Simulation summary

When V3BiSb (R-3m) is calculated with r²SCAN, the calculated bandgap is 0.0 eV.
When rock-salt NaF (Fm-3m) is calculated with PW91, the calculated bandgap is 6.2 eV. Measurements on it find a band gap of 11.6 eV (NaCl structure).
When TlBiCl4 (Cmmm) is calculated with HSEsol, the calculated bandgap is 2.2 eV.
When a freestanding sheet of orthorhombic Sb<sub>2</sub>Se<sub>3</sub> (No. 62) (2 layers) is calculated with r2SCAN+rVV10, the calculated bandgap is 0.9 eV. Measurements on bulk Sb2Se3 (Pnma) find a band gap of 1.2 eV (300 K).
When orthorhombic LiMgVO<sub>4</sub> (No. 63) is calculated with PBE0, the calculated bandgap is 5.7 eV. Experimentally, it has a band gap of 3.43 eV (powder, UV-Vis diffuse reflectance).
When SrPbMgMoO6 (I-4) is calculated with HSE, the calculated bandgap is 3.1 eV.
We ran WC on a (010)-oriented monoclinic Cu<sub>2</sub>InAlO<sub>4</sub> surface (No. 12) (6.2 Å film) and found that its calculated bandgap is 0.5 eV.
When a (10-10)-oriented α-NaS surface (4.4 Å film) is calculated with HSE06@PBE, the calculated bandgap is 2.3 eV.
We ran GGA-PBE on rhombohedral GaInO<sub>3</sub> (No. 155) and found that its calculated bandgap is 1.7 eV. In experiments on GaInO3 (β-Ga2O3 type, C2/m), the band gap is 3.3 eV (approximate).
When alpha-CsCl is calculated with PBE+D4, the calculated bandgap is 5.2 eV. In experiments on it, the band gap is 8.3 eV.
We ran HSE06@PBE on orthorhombic ordered Mg<sub>0.8</sub>Cd<sub>0.2</sub>O (No. 71) and found that its calculated bandgap is 3.9 eV.
We ran LDA (VWN) on a (001)-oriented film of Co (about 14 Å thick, with Rh for the outermost Co) and found that its calculated bandgap is 0.0 eV.
When monoclinic W<sub>3</sub>S<sub>5</sub>Se (No. 8) is calculated with GGA-PBE, the calculated bandgap is 1.0 eV.
When a freestanding sheet of beta-ZrNCl (2 layers) is calculated with HSE, the calculated bandgap is 2.8 eV. In the lab, bulk ZrNCl (R-3m) shows a band gap of 3.0 eV.
We ran rev-vdW-DF2 on the (11-20) surface of GaTaC2 (R3m) (8.6 Å film) and found that its calculated bandgap is 0.5 eV.
When In2GaAs3 (P3m1) is calculated with HSE, the calculated bandgap is 0.4 eV.
When Ga7AlSb3As5 (Pm) is calculated with HSE06@PBE, the calculated bandgap is 0.8 eV.
We ran GGA-PBEsol on a (110) film of RuAl (about 11 Å thick, with Si for the outermost Al) and found that its calculated bandgap is 0.0 eV.
We ran HSE06@PBE on a freestanding sheet of β-GaSe (No. 194) (1 layer) and found that its calculated bandgap is 2.9 eV. In the lab, GaSe (P63/mmc) shows a band gap of 2.3 eV (film, 3 layers, 77 K, scanning tunnelling spectroscopy).
When monoclinic BiSbO<sub>4</sub> is calculated with GGA-PBE, the calculated bandgap is 2.5 eV.
When a freestanding sheet of ordered GaTe<sub>0.5</sub>Se<sub>0.5</sub> is calculated with HSE03, the calculated bandgap is 1.8 eV.
We ran PBEsol+D3(BJ) on a freestanding sheet of monoclinic Sn<sub>2</sub>SSe<sub>2</sub>Te (No. 6) (1 layer) (remark: doubtful: the gap is so narrow that the bands may be crossed or inverted) and found that its calculated bandgap is 0.1 eV.
We ran MS2 on a (110)-oriented film of IrAl (about 11 Å thick, with Pt for the outermost Al) and found that its calculated bandgap is 0.0 eV.
When the (100) surface of CoB (Pnma) (12.7 Å film) is calculated with GGA-PBEsol, the calculated bandgap is 0.0 eV. Experimentally, bulk CoB (Pnma) has a band gap of 0 eV (a metal, no gap).
We ran PBE0@PBE on a sheet of Ge2SSe (P21/m) (1 layer) and found that its calculated bandgap is 2.3 eV. Measurements on bulk Ge2SSe (alloy, Pnma) find a band gap of 1.38 eV (polarised absorption and photoreflectance).
When α-quartz SiO<sub>2</sub> is calculated with GW (G0W0 from PBEsol), the calculated bandgap is 8.7 eV. Experiment gives it a band gap of 8.9 eV (hexagonal, direct).
We ran rSCAN on rhombohedral ScNbCo<sub>2</sub>Sb<sub>2</sub> (No. 160) and found that its calculated bandgap is 1.1 eV.
We ran PBE+D3(BJ) on the (0001) facet of lonsdaleite (C) (No. 194) (6.2 Å film, hydrogen-capped) and found that its calculated bandgap is 2.6 eV. Experiment gives bulk C (diamond) a band gap of 5.5 eV (indirect, CVD diamond, EELS).
When orthorhombic Na<sub>2</sub>CdCl<sub>4</sub> (No. 55) is calculated with TPSS, the calculated bandgap is 4.1 eV.
When a (110)-oriented monoclinic ordered Ge<sub>0.875</sub>Si<sub>0.125</sub> surface (No. 12) (13.0 Å film, hydrogen-capped) is calculated with HSE06@PBE, the calculated bandgap is 1.1 eV.
When a (100)-oriented orthorhombic SrCl<sub>2</sub> surface (No. 58) (9.9 Å film) is calculated with r²SCAN, the calculated bandgap is 5.7 eV. Measurements on bulk SrCl2 (Fm-3m) find a band gap of 7.5 eV (Cl K and L2).
We ran r²SCAN on monoclinic Ba<sub>3</sub>CdFe<sub>2</sub>O<sub>6</sub> (No. 12) and found that its calculated bandgap is 0.0 eV.